| Formula | Symmetry | Case | measured | Functional | Remark | Result |
|---|---|---|---|---|---|---|
| Pt8Ag | I4/mmm | on the lattice of Pt8Cu | - | PET-OMat-S (machine-learned potential) | without LO-TO splitting | highest zone-center phonon frequency 193 cm⁻¹ |
| Ag2ZnZrTe4 | I-4 | - | - | DFT-PBEsol | - | mean electron effective mass 0.48 electron masses |
| MgLa2HfO6 | R-3 | - | - | DFT-r2SCAN | - | volume 13.0 Å³ per atom |
| MnFeAl2 | P4/mmm | -1% biaxial strain in the (100) plane | - | DFT-HSE06 | - | lowest optical phonon at the zone centre (negative if imaginary) 137.4 cm⁻¹ |
| Hf5Pd | P4/mmm | - | - | PBEsol+SOC | - | density of states within about 0.2 eV of the Fermi level 1.046 states/eV per atom |
| CaGeN | P4/nmm | +1% uniaxial strain along [001] | - | DFT-PBEsol | - | density of states within about 0.2 eV of the Fermi level 0.173 states/eV per atom; energy relative to the unstrained cell 1.256 meV/atom; uniaxial stress, positive in tension 2.543 GPa |
| Cs2AgCl | P4/mmm | - | - | RS-DDH | - | calculated smallest direct gap 2.284 eV |
| SrAuZnSi2 | I-4m2 | - | - | SCAN | - | volume 18.8 Å³ per atom |
| Al3As2Sb | I-4m2 | +2.25% biaxial strain in the (110) plane | - | DFT-r2SCAN | without LO-TO splitting | highest zone-center phonon frequency 368 cm⁻¹ |
| Sr2MgZn | P4/mmm | +1.12% shear strain between [100] and [001] | - | DFT-r2SCAN | without LO-TO splitting | highest zone-center phonon frequency 166 cm⁻¹ |
| LaPdGeO | P4/nmm | - | - | HSE12s+SOC | - | calculated band gap 0.00 eV |
| ScFeO3 | Amm2 | - | - | DFT-r2SCAN | not the ground state | net magnetic moment 1.00 μB per atom |
| OsSbS | P21/c | on the lattice of FeSbS | unstrained OsSbS (P21/c): band gap 1.2 eV (powder, 300 K, handbook value) | DFT-r2SCAN | - | calculated band gap 1.52 eV |
| YVS4 | I41/amd | - | - | MS2 | doubtful: it includes the strain energy of another functional's geometry | formation energy -1.28 eV per atom |
| K2AgAs | Cmcm | - | - | DFT-r2SCAN | - | highest zone-centre vibration of the computed cell 222.8 cm⁻¹ |
| Zn3Se2Te | Imm2 | - | - | DFT-HSE06 | - | calculated band gap 2.10 eV |